* CaAl2Te4 (space group I422), (110)-plane biaxial strain: +3%: DFT-PBEsol mean atomic volume 31.5 Å³/atom
* Sc2Hf2CoIrCu2 (space group P-4m2), (100)-plane biaxial strain: +4.5%: PET-OMat-S (machine-learned potential) mean atomic volume 17.5 Å³/atom
* CsTl2NbSe4 (space group I-42m): DFT-PBEsol mean atomic volume 32.5 Å³/atom
* SrPbTe2 (space group P4/mmm): WC mean atomic volume 34.8 Å³/atom
* C10H4F2O2S (space group Pnma): rVV10 mean atomic volume 11.0 Å³/atom; vs lab value: volume = 11.22 Å³/atom (120 K, diffraction)
* HgS (mercury sulfide) (space group R3m): r2SCAN+rVV10 mean atomic volume 25.6 Å³/atom; vs lab value: HgS (F-43m): volume = 25.05 Å³/atom (diffraction)
* Li10SiP2Se12 (space group P4_2mc), uniaxially strained by -0.5% along [100]: DFT-PBEsol mean atomic volume 21.6 Å³/atom
* CrAu2 (space group Pnma), at a pressure of 6 GPa: DFT-HSE06 mean atomic volume 16.4 Å³/atom
* NaGaCr2O8 (space group C2/m), (100)-plane biaxial strain: +1.2%: DFT-HSE06 mean atomic volume 13.7 Å³/atom
* hexagonal palladium silicide, (10-10)-plane biaxial strain: +2%: DFT-r2SCAN mean atomic volume 14.3 Å³/atom; vs lab value: unstrained Pd2Si (P-62m): volume = 13.94 Å³/atom (diffraction)
* Cu2MnZrS4 (space group Fmm2): DFT-PBEsol mean atomic volume 19.4 Å³/atom
* MnPt5Ga4 (space group P4/mmm): DFT-PBEsol mean atomic volume 14.6 Å³/atom
* RbZnBi (space group P4/nmm): PET-MAD-S 1.6 (machine-learned potential) mean atomic volume 33.1 Å³/atom
* HfWN2 (space group P-6), (10-10)-plane biaxial strain: -0.8%: MACE-MPA-0 (machine-learned potential) mean atomic volume 11.6 Å³/atom
* Y4Ge3 (space group I-43d), at a pressure of 1.5 GPa: TM mean atomic volume 23.7 Å³/atom
* Mo3TiSe4Te4 (space group Pm): r2SCAN+rVV10 mean atomic volume 23.8 Å³/atom